| crystal | symmetry | system | functional | remark | result | experiment |
|---|---|---|---|---|---|---|
| TiV<sub>2</sub>NbO<sub>8</sub> | Cmm2, no. 35 | +1.12% shear, axes [001] and [100] | PET-OMat-S (machine-learned potential) | - | E<sub>strain</sub> 0.348 meV per atom; σ<sub>shear</sub> 0.955 GPa | - |
| ZrWMo<sub>2</sub>Se<sub>2</sub>Te<sub>6</sub> | Pm, no. 6 | at a pressure of 8 GPa | GGA-PBE | - | density of states within about 0.4 eV of the Fermi energy 0.423 states/eV per atom | - |
| Pb<sub>2</sub>SSe | P4/mmm, no. 123 | +3% uniaxial deformation along [001], cell otherwise fixed | MACE-MPA-0 (machine-learned potential) | - | E<sub>strain</sub> 7.537 meV per atom; uniaxial stress (tension positive) 2.609 GPa | - |
| HfTi<sub>2</sub>Si<sub>2</sub> | I4/mmm, no. 139 | - | SevenNet-0 (machine-learned potential) | - | E<sub>f</sub> -0.74 eV/atom | - |
| TaNbN<sub>2</sub> | P-6m2, no. 187 | [0001] axis strained uniaxially by -1% | optB88-vdW | - | theoretical bandgap 0.00 eV | - |
| Ru<sub>9</sub>Rh | P-6m2, no. 187 | (0001) in-plane biaxial strain of -3% | AM05 | - | density of states within about 0.2 eV of the Fermi energy 0.795 states/eV per atom | - |
| Hf<sub>3</sub>Ti<sub>2</sub>N<sub>5</sub> | R-3m, no. 166 | [11-20] axis strained uniaxially by +0.5% | MACE-MPA-0 (machine-learned potential) | - | E<sub>strain</sub> 0.282 meV per atom; uniaxial stress (tension positive) 1.662 GPa | - |
| SnSSe | P21/m | - | DFT-LDA | doubtful: it includes the strain energy of another functional's geometry | E<sub>f</sub> -0.42 eV/atom | - |
| YInGa<sub>4</sub>Al<sub>2</sub>N<sub>8</sub> | Pm, no. 6 | [100] axis strained uniaxially by +2.4% | GLLB-SC | - | electron band mass 0.22 m_e | - |
| Sn<sub>2</sub>Ge<sub>3</sub>Si<sub>3</sub> | P3m1, no. 156 | - | LAK | - | cell volume per atom 25.8 Å^3/atom | - |
| L12 Pt<sub>3</sub>Mn | - | without spin polarization | DFT-LDA | - | cell volume per atom 13.7 Å^3/atom | Pt3Mn (Pm-3m): volume 14.83 Å³/atom (diffraction) |
| nickel(II) oxide | - | 2D form, both in-plane lattice constants changed by +1.5% | GGA-PBEsol | - | density of states within about 0.2 eV of the Fermi energy 0.694 states/eV per atom; spin polarization around the Fermi energy -43.10 %; largest single-site spin moment (m<sub>max</sub>) 0.889 μ_B; E<sub>strain</sub> 10.73 meV per atom; mean in-plane 2D stress (positive = tensile) 3.093 N/m | - |
| Mn<sub>2</sub>AlP | P2<sub>1</sub>, no. 4 | - | PET-OMat-S (machine-learned potential) | - | isotropic shear modulus μ (Hill approximation) 91.88 GPa; Hill Young's modulus E<sub>H</sub> 222.4 GPa; Voigt-Reuss-Hill Poisson ratio ν<sub>VRH</sub> 0.210; longitudinal wave velocity of the polycrystalline aggregate 6.611 km/s; S-wave velocity of the polycrystalline material 4.004 km/s; Θ<sub>D</sub> (elastic) 573.0 K | - |
| LaIn2Sn | P4/mmm | +1.5% biaxial strain in the (110) plane | MACE-MPA-0 (machine-learned potential) | - | cell volume per atom 28.1 Å^3/atom | - |
| ZrTiO<sub>2</sub> | P-6, no. 174 | - | GGA-PBEsol | - | cell volume per atom 11.4 Å^3/atom | - |
| Eu5Bi2P2 | Cmce | - | PBE+U | - | largest single-site spin moment (m<sub>max</sub>) 6.720 μ_B | - |